First-principles data

We ran PBE+D3(BJ) on a 2D slab of monoclinic Cd2HgCl6 (space group C2/m) (1 layer) and found that its ionization potential is 7.69 eV. When tetragonal Li2PbGeS4 (space group I-42m) is calculated with DFT-LDA, the computed widest gap near the Fermi level is 2.099 eV and the computed gap between filled and empty levels is 2.099 eV. Measurements on Li2PbGeS4 (I-42m) find a band gap of 2.41 eV. We ran r²SCAN on a neutral Si-on-Ge antisite in rhombohedral GeSi3 (space group R-3m) (32-atom cell) and found that its mean outward shift of the defect site's first shell of neighbours is -0.080 Å and its largest shift of a host atom is 0.100 Å. When tetragonal AgPt (space group P4/mmm) is calculated with DFT-LDA (remark: doubtful), the density of states within about 0.4 eV of the Fermi level is 0.693 states/eV per atom.